Computed values

Formula & Symmetry & System & Method & Formation energy [eV per atom] & experimental value \\
\hline
beta-PdCu & - & - & DFT-r2SCAN & -0.12 & formation enthalpy = -25.3 kJ/mol \\
AcSnSe₃ & P2₁/c & - & r2SCAN+rVV10 & -1.34 & - \\
Rb₃PbF₆ & P2₁/c & - & DFT-r2SCAN & -2.68 & - \\
LaCu₄Zn₂ & I4/mmm & - & r2SCAN+rVV10 & -0.20 & - \\
Ni4Ir & I4/m & - & DFT-r2SCAN & 0.01 & - \\
CaHf₄N₆ & Cmcm & - & DFT-r2SCAN & -1.87 & - \\
Sr₂₃PdSn₄O₃₂ & Cmmm & - & r2SCANh & -2.68 & - \\
Ca₄Zr₃V₈MoO₃₂ & I4̄2m & non-spin-polarized & DFT-r2SCAN & -2.92 & - \\
TaMn₃ & Fm3̄m & - & DFT-r2SCAN & 0.07 & - \\
HfZr₃N₄ & Pm3̄m & - & DFT-r2SCAN & -1.93 & - \\
Au₂Bi₃ & P6₃/mmc & - & r2SCANh & 0.03 & - \\
KNaS₃ & Cmc2₁ & - & r2SCAN+rVV10 & -0.89 & - \\
beta-Ta₂N & - & non-spin-polarized & DFT-r2SCAN & -1.03 & Ta2N (P-31m): formation enthalpy = -270.7 kJ/mol (298.15 K, combustion bomb calorimetry) \\
MgHf₃N₄ & R3̄m & - & DFT-r2SCAN & -1.80 & - \\
LaNi₄Ge & Cmmm & - & DFT-r2SCAN & -0.42 & - \\
AgNb₁₄O₃₆ & Immm & - & DFT-r2SCAN & -2.76 & - \\
HfCu6Si2 & P4/mmm & - & r2SCANh & -0.21 & - \\
Ac₄InTe₃ & Pm3̄m & - & r2SCAN+rVV10 & -1.51 & - \\
Ho8Cu8CdPb7 & Fmm2 & no spin & DFT-r2SCAN & -0.41 & - \\
BiNb₃O₉ & P2₁ & non-spin-polarized & r2SCANh & -2.61 & - \\
PdAg2Au2 & C2/m & - & DFT-r2SCAN & -0.11 & - \\
MnAl₇Ru₈O₃₂ & P1̄ & - & DFT-r2SCAN & -1.93 & - \\
Pt₁₈AlSiB₁₅P & Cm & non-spin-polarized & DFT-r2SCAN & -0.24 & - \\
Ag₂Ga₂Se₃S & C2 & - & DFT-r2SCAN & -0.56 & - \\